DFT results

* Pb2HfGeO8 [Cmm2]: DFT-LDA average volume per atom 12 Å^3/atom
* silver aluminum sulfide [P-4m2]: ωB97X calculated electronic band gap 7.6 eV; vs experiment: AgAlS2 (I-42d): band gap 3.13 eV (single crystal, room-temperature gap)
* Li3FrS2 [P-3m1]: PET-MAD-S 1.6 (machine-learned potential) VRH shear modulus G 3.08 GPa, Young's modulus (Voigt–Reuss–Hill average) 8.07 GPa, elastic modulus C11 13.88 GPa, elastic modulus C12 7.23 GPa, elastic modulus C13 6.11 GPa, elastic modulus C33 6.06 GPa
* SrCd2O3 [Immm], on the lattice of SrZn2O3: r2SCAN meta-GGA (remark: without LO-TO splitting) highest phonon wavenumber at q = 0 (without LO–TO splitting) 794 cm^-1
* Ga4InP3As2 [Imm2]: GFN1-xTB (tight binding) (remark: without LO-TO splitting) highest phonon wavenumber at q = 0 (without LO–TO splitting) 351 cm^-1
* SrPt2GeAl [I-4m2]: DFT (PBEsol) minimum optical phonon frequency ω_min at the Γ point (imaginary modes negative) 90.12 cm^-1, 300 K lattice-scattering resistivity in the basal plane 13.24 micro-ohm cm, phonon-limited resistivity along the c axis at 300 K 43.84 micro-ohm cm, λe-ph 0.467, electronic mean free path at T = 300 K 7.204 nm
* RuPb2 [I4/mcm], at 3 GPa: HSE06 hybrid DFT calculated electronic band gap 0.0 eV
* AlSiS3 [P-31m]: vdW-DF3-opt1 calculated electronic band gap 1.8 eV
* Al4C2SSe [I-4], +1.8% shear, axes [100] and [001]: DFT (PBEsol) (remark: without LO-TO splitting) highest phonon wavenumber at q = 0 (without LO–TO splitting) 755 cm^-1
* WHf3C4 [Pm-3m]: vdW-DF-cx calculated electronic band gap 0.0 eV
* Sc3LaS4 [Pm-3m], (001) plane strained biaxially by +1.5%: WC average volume per atom 20 Å^3/atom
* Al5CuNi2 [Pm]: optB88-vdW DOS near EF (about ±0.2 eV) 0.358 states/eV per atom
* CaSrNI [R3m]: RS-DDH calculated Eg^dir 3.398 eV
* β-Ta2H [C222]: vdW-DF-cx average volume per atom 13 Å^3/atom
* Sr2Ba2AsSbBr2 [P2/m]: r2SCAN meta-GGA formation enthalpy -1.8 eV per atom
* ordered Hf0.5Ti0.5Se2 [P21]: B1WC (remark: doubtful: it includes the strain energy of another functional's geometry) energy relative to the composition-weighted average of HfSe2 and TiSe2 in their P21/c forms 13.38 meV atom⁻¹